DFT results

TiMoCo6 [P-6m2], neutral Ti-on-Co antisite (site 2 of 2), 24-atom cell, from the pure elements by SevenNet-l3i5 (machine-learned potential) -> formation energy -0.17 eV
zinc metal (Zn), (0001)-oriented film, thickness of about 7 Å, with substitution of the outermost Zn by Hg by PBE -> work function 3.77 eV
monoclinic ordered Si0.5Ge0.125Sn0.375 [P2, No. 3] by PET-MAD-S 1.6 (machine-learned potential) -> bulk modulus 62 GPa
rhombohedral Sb2SeTe2 [R3m, No. 160], ultrathin sheet, N = 2 layers by PBE+D3(BJ) -> cleavage energy 0.51 J/m2
B2 SrCd by WC+SOC -> density of states within about 0.4 eV of the Fermi level 0.708 states/eV per atom
aluminium nitride (AlN), (110)-oriented film, thickness of about 11 Å, with substitution of the outermost Al by Ga by HSE06@PBE -> ionization potential 6.88 eV
orthorhombic Hf3ZnN [Cmcm, No. 63], point defect V_Hf^{×} (14-fold site), 30-atom supercell, referenced to the pure elements by revPBE (remark: doubtful: it includes the strain energy of another functional's geometry) -> formation energy 3.26 eV
rhombohedral CdGeSe3 [R3m, No. 160] by rVV10 -> formation energy -0.19 eV/atom
rock-salt ZrN [Fm-3m], (110) surface, 11.3 Å film by LDA (remark: doubtful: it includes the strain energy of another functional's geometry) -> surface energy 3.09 J/m2
cubic barium titanium oxide by WC -> volume 12.6 Å³/atom [experiment: volume = 13.61 Å³/atom (diffraction)]
rhombohedral SbVC2 [R3m, No. 160], neutral vanadium-on-Sb antisite, 28 atoms per supercell by LDA (remark: doubtful: the moment doesn't fit the electron count, so bands are partly filled on this k-mesh) -> theoretical widest gap near the Fermi level 0.315 eV, theoretical gap between filled and empty levels 0.000 eV
GeBi2S2Te2 [R3m], sheet, 1 layer by HSE06 (remark: doubtful: the step to a band edge, which was taken from another method's bands, may not hold here) -> theoretical band gap 0.30 eV
CsCl-type ScAl, (110) slab, film 21.3 angstroms in thickness by SevenNet-l3i5 (machine-learned potential) -> surface energy 1.06 J/m2
tetragonal ordered Hf0.5Ti0.5C [P4/mmm, No. 123], (110) slab, film 8.9 angstroms in thickness by PBE (remark: doubtful: it includes the strain energy of another functional's geometry) -> surface energy 1.62 J/m2
CuPt-type In0.5Ga0.5As, (11-20) slab, film 8.4 angstroms in thickness by HSEsol -> theoretical band gap 1.52 eV [experiment: In0.5Ga0.5As (alloy): band gap = 0.8 eV (polycrystal, 100 K, direct, n = 5e16 to 2.5e18 cm-3, photoconductivity)]
orthorhombic ordered Mg0.25Cd0.75O [Amm2, No. 38], (010) slab, film 4.3 angstroms in thickness by PBEsol -> surface energy 2.13 J/m2
Heusler TiFe2Sn [Fm-3m], (110) surface, 4.2 Å film by PBEsol (remark: doubtful) -> work function 4.23 eV
Sn3SiS8, sheet by rev-vdW-DF2 -> electron affinity 5.75 eV
HfZrO4 [P21], (001) surface, 10.4 Å film by WC -> electron affinity 0.86 eV
Al12Sb3PAs8 [Cm] by PET-MAD-S 1.6 (machine-learned potential) -> formation energy -0.51 eV/atom
C49 hafnium disilicide, point defect Hf_Si^{×} (next to 6 Hf and 2 Si), in the silicon-rich limit, using a cell of 30 atoms by r2SCAN -> formation energy 2.82 eV
rhombohedral ordered Cd0.5Zn0.5S [R3m, No. 160] by PBE -> volume 22.9 Å³/atom
hexagonal ordered GaTe0.5Se0.5 [P6_3mc, No. 186], ultrathin sheet, N = 2 layers by PBE+D3(BJ) -> mean distance to the nearest neighbour 2.518 Å, height between the outermost atoms 13.09 Å, mean spacing of the layers 8.175 Å
ζ-niobia, point defect V_Nb^{×}, 28 atoms per supercell by PBE -> net spin moment of the cell 5 μB